ordered ZnGeP0.5As1.5 (space group C2)
functional: GGA-PBEsol
average volume per atom: 21.7 Å³/atom

F2OSb2Sr2Ti2 (space group I4/mmm)
functional: r2SCAN+SOC
average volume per atom: 19.7 Å³/atom

Cd4PbSe5 (space group Imm2), uniaxially strained by -1.5% along [001]
functional: GGA-PBEsol
theoretical Eg^dir: 1.437 eV

Sr8SnPbO12 (space group R-3), -1% uniaxial strain along [11-20]
functional: PET-MAD-S 1.6+D3(BJ) (machine-learned potential)
E_strain: 0.502 meV per atom
uniaxial tensile stress (negative in compression): -1.057 GPa

Y6Ru4ZnCd (space group P4/mmm), at 3 GPa
functional: PET-MAD-S 1.6 (machine-learned potential)
average volume per atom: 20.4 Å³/atom

Li2GeTe3 (space group Imm2)
functional: r²SCAN
theoretical Eg^dir: 0.255 eV

ordered Ba0.5Sr0.5Nb2O6 (space group P2/m), (100) in-plane biaxial strain of -1.2%
functional: PET-OMat-S (machine-learned potential)
E_strain: 2.064 meV per atom
mean in-plane normal stress in the tension-positive convention: -1.912 GPa

Mg2SrTe3 (space group P-3m1)
functional: GGA-PBEsol
average volume per atom: 29.0 Å³/atom

CaPb3 (space group Pm-3m), -1% biaxial strain in the (001) plane
functional: DFT-LDA
theoretical energy band gap: 0.00 eV
experiment: unstrained CaPb3 (L1_2, Pm-3m): band gap = 0 eV (a metal, no gap)

Al3Zr2 (space group Fdd2)
functional: DFT-LDA
theoretical energy band gap: 0.00 eV

BrCo2Na5S4 (space group I4mm)
functional: PET-OMat-S (machine-learned potential)
lowest ω_opt(Γ) (< 0 if imaginary): 56.88 cm^-1

PtTi2Zr (space group Ama2)
functional: GGA-PBEsol
E_form: -0.61 eV/atom

NbMoSi (space group Pnma)
functional: GGA-PBEsol
density of states within about 0.4 eV of the Fermi energy: 0.674 states/eV per atom

Ruddlesden-Popper Ba2O4Zr (space group I4/mmm), uniaxially strained by +2% along [001]
functional: rigid-ion Morse (force field)
average volume per atom: 17.3 Å³/atom
experiment: unstrained Ba2O4Zr (I4/mmm): volume = 17.16 Å³/atom (diffraction)

ordered K1.5Rb1.5H2Br (space group C2)
functional: BLYP+D3
average volume per atom: 32.3 Å³/atom

AsCrOSi (space group Pmmn), ↑↑↓↓ spin order
functional: HSE
theoretical energy band gap: 0.00 eV

BiFrKNa (space group P-3m1), lattice fixed to that of FrKNaSb
functional: GGA-PBEsol
bulk modulus B0: 14 GPa

beta-MgMoO4 (space group C2/m)
functional: GLLB-SC
theoretical Eg^dir: 6.097 eV
experiment: optical gap = 4.97 eV (the energy at which the edge's Urbach tails converge, from 100 to 500 K, by optical absorption, on a single crystal)

CoNi2Si4V2 (space group P3m1)
functional: SCAN
density of states within about 0.2 eV of the Fermi energy: 0.379 states/eV per atom
spin polarisation of the electronic states near the Fermi level: 60.90 %
max. atomic spin moment ms: 0.770 μ_B

AgY2 (space group P-62m), 4 GPa
functional: PET-OMAD-S (machine-learned potential)
average volume per atom: 24.7 Å³/atom

ordered Cs0.5Rb0.5ZnSb0.5P0.5 (space group P-3m1)
functional: GGA-PBEsol
bulk modulus B0: 31 GPa

Mg6S2SeTe3 (space group P31m), +1% biaxial strain in (0001), no Poisson relaxation
functional: MACE-MPA-0+D3(BJ) (machine-learned potential)
E_strain: 1.922 meV per atom
mean in-plane normal stress in the tension-positive convention: 1.070 GPa

Li2SnGeSe4 (space group Cm)
functional: r²SCAN
remark: doubtful
hole effective mass mh* harmonically averaged over directions: 0.490 mₑ

CGaTaZr (space group P-3m1)
functional: GGA-PBEsol
average volume per atom: 15.2 Å³/atom

BaZnSb2 (space group P4/nmm), +0.8% biaxial strain in the (001) plane
functional: r²SCAN
density of states within about 0.2 eV of the Fermi energy: 0.127 states/eV per atom
E_strain: 1.054 meV per atom
mean in-plane normal stress in the tension-positive convention: 0.701 GPa

Cu4MgTa (space group F-43m)
functional: GGA-PBEsol
average volume per atom: 13.5 Å³/atom

BiPSb2 (space group I-42d)
functional: DFT-LDA
remark: doubtful
density of states within about 0.2 eV of the Fermi energy: 0.593 states/eV per atom

BS2SeY4 (space group Cmmm)
functional: HSE
density of states within about 0.4 eV of the Fermi energy: 0.230 states/eV per atom

Rb5AgO2Te (space group P4/mmm), on the lattice of Cs5AgO2Te
functional: MACE-MPA-0 (machine-learned potential)
bulk modulus B0: 9 GPa

rhombohedral double perovskite Ba2BiO6Ta, 3 GPa
functional: GGA-PBEsol
average volume per atom: 15.2 Å³/atom

BiCr2Te6 (space group P-31m)
functional: PBEsol+SOC
magnetic moment per atom: 0.51 μB per atom

CaHF (space group P4222)
functional: DSH
strong-absorption edge at α = 10 × 10⁴ cm⁻¹: 6.502 eV
reflectance at 589 nm: 5.031 %
refractive index n (λ = 589 nm): 1.578
optical extinction coefficient at a wavelength of 589 nm: 0.000
refractive index n (λ = 193 nm): 1.967
optical extinction coefficient at a wavelength of 193 nm: 0.111